DFT results

When YLaNi₄Ga₂ (space group P6̄m2) is calculated with AM05, the volume is 17 Å^3/atom.
When La₂Pt₂SbP (space group P3m1) is calculated with r2SCAN meta-GGA, the volume is 24 Å^3/atom.
When MgSO₄ (anhydrous magnesium sulfate) (space group I4̄) (-1% uniaxial strain along [001]) is calculated with HSE06 hybrid DFT, the volume is 18 Å^3/atom. Experiment gives unstrained MgSO4 (Pnma) a volume of 11.35 Å³/atom (diffraction).
We ran r2SCAN meta-GGA on Al₃PAsSb (space group P3m1) (+1.6% biaxial strain in the (11-20) plane) and found that its volume is 25 Å^3/atom.
When Ag₂NaInBr₄ (space group P2/m) is calculated with DFT (PBEsol), the volume is 26 Å^3/atom.
When Ge₃Se₅O (space group P1) is calculated with r2SCAN meta-GGA, the volume is 26 Å^3/atom.
We ran PET-OMAD-S (machine-learned potential) on chalcopyrite NaPN₂ (space group I4̄2d) and found that its volume is 11 Å^3/atom. When it is measured, the volume is 10.78 Å³/atom (diffraction).
We ran r2SCAN meta-GGA on Sc₂Pd₂PBiO₂ (space group P4mm) and found that its volume is 17 Å^3/atom.
When Sc₄NbTe₄ (space group C2/m) is calculated with PET-MAD-S 1.6 (machine-learned potential), the volume is 26 Å^3/atom.
We ran r2SCAN meta-GGA on AlNO₄ (space group I4̄) and found that its volume is 11 Å^3/atom.
When ScZrRhCu (space group F4̄3m) (at 12 GPa) is calculated with r²SCAN+D3(BJ)-ATM, the volume is 16 Å^3/atom.
We ran vdW-DF-cx on Ni₃Sb (space group I4/mmm) and found that its volume is 13 Å^3/atom. As measured, Ni3Sb (Pmmn) has a volume of 13.02 Å³/atom (diffraction).
We ran r2SCAN meta-GGA on Na₂CaPbBr₆ (space group R3) and found that its volume is 32 Å^3/atom.
When Pd₃In (space group Pm3̄m) (-1.5% biaxial strain in the (111) plane) is calculated with r2SCAN meta-GGA, the volume is 16 Å^3/atom.
We ran optB86b-vdW on Hf5In (space group P-62m) and found that its volume is 22 Å^3/atom.
We ran OFR2 on Ti₂CrH₂ (space group I4/mmm) and found that its volume is 10 Å^3/atom.